First-principles data

When As₂S₅ (Fdd2, no. 43) is calculated with r2SCAN+rVV10, the modulus of rigidity (G) is 7 GPa and the modulus of elasticity is 17 GPa. When Er₂NiRhAs₂ (P6̄m2, no. 187) is calculated with r2SCAN+rVV10 (remark: 4f moments left out), the magnetization M is 0.00 μ_B/atom. When Cu₆Au₃Si (112̄) (C2/m, no. 12) is calculated with r2SCAN meta-GGA, the specific surface energy is 1.22 J m⁻². When TaSi₂AsP₃ (Pnma, no. 62) is calculated with r2SCAN meta-GGA, the modulus of rigidity (G) is 26 GPa and the modulus of elasticity is 65 GPa. We ran HSE06 hybrid DFT on NaLi₅MgTe₄ (P2₁/m, no. 11) and found that its calculated smallest direct gap is 3.21 eV. We ran r2SCAN meta-GGA on ScPd₂Sb (110) (Fm3̄m, no. 225) and found that its E_vac − EF is 4.09 eV. We ran r2SCAN meta-GGA on Ti₇N₈ (Fm3̄m, no. 225) and found that its magnetization M is 0.00 μ_B/atom. We ran r2SCAN+rVV10 on RaCO₃ (Pmmn, no. 59) and found that its magnetization M is 0.00 μ_B/atom. We ran the study of a defect (r2SCAN, against HSE06's band edges, with one trapped carrier's self-interaction removed) on a Cu dopant on a Zn site (Cu_Zn) in Zn₂SnS₄ (I4̄, no. 82) and found that its defect formation energy E_f (EF at midgap, most favorable chemical potentials) is 0.43 eV. We ran r2SCAN meta-GGA on AlTaN₂ (101̄4) (P6₃/mmc, no. 194) and found that its specific surface energy is 2.84 J m⁻². When K8Sr8PbSn7HBr2Cl36F (P1) is calculated with r2SCAN meta-GGA, the magnetization M is 0.00 μ_B/atom. We ran r2SCAN meta-GGA on a neutral Bi vacancy defect (Vac_Bi) in CaBi₂O₅ (Pbca, no. 61) (Bi-rich growth conditions) and found that its energy of formation is 6.28 eV. We ran r2SCAN meta-GGA on Ba₄Au₂Sc₂HfO₈ (I4/mmm, no. 139) and found that its ρ is 7.46 g/cc and its atomization energy per atom is 6.09 eV atom⁻¹. When TiSn2O6 (P42/mnm) is calculated with the study of doping limits (r2SCAN, against HSE06's band edges), the p-type Fermi level limit above Ev is 1.03 eV and the n-type doping limit below the conduction band minimum is -0.54 eV. When chalcopyrite AgAlS2 (I-42d) is calculated with HSE06 with spin-orbit coupling where it matters, at 300 K, the density of states effective mass of holes calculated with the HSE06 hybrid functional is 5.95 m0. We ran r2SCAN+rVV10 on BeAl₂SnAs₄ (I4̄, no. 82) and found that its modulus of rigidity (G) is 45 GPa and its modulus of elasticity is 112 GPa. When HfTi₂N₃ (Pnma, no. 62) is calculated with r2SCAN meta-GGA, the ρ is 8.50 g/cc, the E_hull (compound itself excluded from the hull) is 36 meV atom⁻¹, the atomization energy per atom is 6.91 eV atom⁻¹ and the N(EF) is 0.46 per eV per atom. We ran DD-r2SCANH with spin-orbit coupling on La₃Bi₂Ga₃O₁₂ (P1, no. 1) and found that its bandgap difference (lowest direct − fundamental, DD-r2SCANH) is 0.45 eV. When Cd₂PoSe (I4̄2d, no. 122) is calculated with HSE06 hybrid DFT, the calculated smallest direct gap is 0.61 eV, the calculated band gap with SOC is 0.08 eV, the ρ is 6.36 g/cc and the E_hull (compound itself excluded from the hull) is 17 meV atom⁻¹. When BaY₂O₄ (Pnma, no. 62) is calculated with a calculation of effective masses (r2SCAN on HSE06's structure, without spin-orbit coupling), the electron density-of-states effective mass is 0.74 m0, the valence-band DOS effective mass is 3.64 m0, the average hole effective mass is 3.17 m0, the smallest vertical gap to the next band up among states near the conduction band edge is 0.39 eV, the minimum directional electron effective mass is 0.40 m0 and the electron effective mass in the heaviest direction is 1.16 m0. We ran PBEsol ΔSCF, scaled to measurement on LiBaMgAlSiN₄ (I4̄, no. 82) and found that its predicted lowest Ce³⁺ 4f → 5d excitation energy is 1.98 eV. When Ba₈Zr₃Sb₄O₂₄ (Cmmm, no. 65) is calculated with r2SCAN meta-GGA, the E_f is -2.84 eV atom⁻¹. We ran DFT (PBEsol) on the (112) surface of WNiB (Pnma) (no spin) and found that its specific surface energy is 3.30 J m⁻². We ran r2SCAN+rVV10 on AgZn₂AlSe₃S (Cm, no. 8) and found that its ρ is 4.94 g/cc, its E_hull (compound itself excluded from the hull) is 21 meV atom⁻¹ and its atomization energy per atom is 3.48 eV atom⁻¹.